First-principles data

With r²SCAN, we obtain for orthorhombic CdSnAsP (I2<sub>1</sub>2<sub>1</sub>2<sub>1</sub>, #24) an atomic volume of 27 A^3/atom.
With r2SCAN+D3(BJ), we obtain for PtSSe (Cm) an atomic volume of 20 A^3/atom.
Calculations on tetragonal Co<sub>2</sub>AgAl<sub>3</sub> (P4/mmm, #123) with SevenNet-l3i5 (machine-learned potential) yield an atomic volume of 13 A^3/atom.
With rev-vdW-DF2, we obtain for monoclinic Sn<sub>6</sub>TeS<sub>8</sub> (Cm, #8) an atomic volume of 24 A^3/atom.
With TM, we obtain for tetragonal Rh<sub>4</sub>Ni<sub>2</sub>In<sub>2</sub>BC (I4/mmm, #139) an atomic volume of 13 A^3/atom.
Calculations on monoclinic HfPtCd (P2<sub>1</sub>/m, #11) with PBEsol yield an atomic volume of 18 A^3/atom.
Calculations on orthorhombic Mg<sub>3</sub>Zn<sub>3</sub>Ga<sub>2</sub> (Cmcm, #63) with r²SCAN yield an atomic volume of 18 A^3/atom.
Calculations on monoclinic Ca<sub>2</sub>Ru<sub>3</sub>O<sub>8</sub> (C2/m, #12) with r²SCAN yield an atomic volume of 12 A^3/atom.
Calculations on orthorhombic Ta<sub>4</sub>N<sub>3</sub> (Fmmm, #69) with r²SCAN yield an atomic volume of 12 A^3/atom.
With PET-OMat-S+D3(BJ) (machine-learned potential), we obtain for monoclinic SrLaAgTe<sub>3</sub> (P2<sub>1</sub>/m, #11) an atomic volume of 32 A^3/atom.
With PBEsol, we obtain for orthorhombic CaPdSn<sub>2</sub> (Cmcm, #63) an atomic volume of 23 A^3/atom.
With r²SCAN, we obtain for orthorhombic TiV<sub>5</sub> (Cmmm, #65) an atomic volume of 14 A^3/atom.
With MACE-MPA-0 (machine-learned potential), we obtain for trigonal CaSnTeO<sub>6</sub> (P312, #149) an atomic volume of 14 A^3/atom.
Calculations on monoclinic Rh<sub>2</sub>Pt<sub>4</sub>In<sub>5</sub>Sn<sub>3</sub> (Pm, #6) with HSE06 yield an atomic volume of 21 A^3/atom.
Calculations on orthorhombic TiTaNi<sub>2</sub>Al<sub>2</sub>Si<sub>2</sub> (Pmm2, #25) with PBEsol yield an atomic volume of 14 A^3/atom.
With r²SCAN, we obtain for monoclinic InBiSe<sub>2</sub> (Cm, #8) an atomic volume of 30 A^3/atom.
With r²SCAN, we obtain for monoclinic Ba<sub>3</sub>ScAlBi<sub>4</sub> (Cm, #8) an atomic volume of 38 A^3/atom.
Calculations on Pb₄SeTeS₂ (Cmmm) with PBEsol yield an atomic volume of 28 A^3/atom.
Calculations on trigonal Rb<sub>2</sub>KTa<sub>3</sub>O<sub>9</sub> (P3m1, #156) with HSE06 yield an atomic volume of 13 A^3/atom.
Calculations on monoclinic KNaZnO<sub>2</sub> (C2/c, #15) with r2SCAN+D4 yield an atomic volume of 15 A^3/atom. As measured, KNaZnO2 (P21/c) has a volume of 15.13 Å³/atom (diffraction).
Calculations on monoclinic Y<sub>2</sub>Fe<sub>3</sub>RuAs<sub>2</sub>P<sub>2</sub> (C2, #5) with MACE-MPA-0 (machine-learned potential) yield an atomic volume of 15 A^3/atom.
Calculations on xenotime-type HoAsO<sub>4</sub> with PBEsol yield an atomic volume of 13 A^3/atom.
Calculations on ZrIrFe (Imma) with PBEsol yield an atomic volume of 15 A^3/atom.
With PET-OMat-S (machine-learned potential), we obtain for Cs2PuO2Cl4 (C2/m) an atomic volume of 33 A^3/atom. In experiments on Cs2PuO2Cl4 (C2/m), the volume is 28.58 Å³/atom (100 K, diffraction).
With r²SCAN, we obtain for triclinic BaAu<sub>2</sub>SnSeS<sub>3</sub> (P1, #1) an atomic volume of 28 A^3/atom.
Calculations on orthorhombic LaCuRuGe<sub>2</sub> (F222, #22) with r2SCAN+rVV10 yield an atomic volume of 18 A^3/atom.
Calculations on monoclinic VSn<sub>2</sub>Se<sub>6</sub> (C2/m, #12) with r2SCAN+D3(BJ) yield an atomic volume of 24 A^3/atom.
Calculations on Cd3Zn2Te4Se (Cm) with PET-MAD-S 1.6 (machine-learned potential) yield an atomic volume of 31 A^3/atom.
With MACE-MPA-0 (machine-learned potential), we obtain for monoclinic ScCoTiSi<sub>2</sub> (C2/m, #12) an atomic volume of 15 A^3/atom.
With HSE06, we obtain for WB4 (Immm) an atomic volume of 8 A^3/atom. Measurements on WB4 (P63/mmc) find a volume of 7.42 Å³/atom (diffraction).
With r2SCAN+D3(BJ), we obtain for tetragonal ScAl<sub>2</sub>Si (I-4m2, #119) an atomic volume of 16 A^3/atom.
With PET-OMat-S (machine-learned potential), we obtain for orthorhombic Hg<sub>2</sub>Zn<sub>3</sub>S<sub>5</sub> (Imm2, #44) an atomic volume of 23 A^3/atom.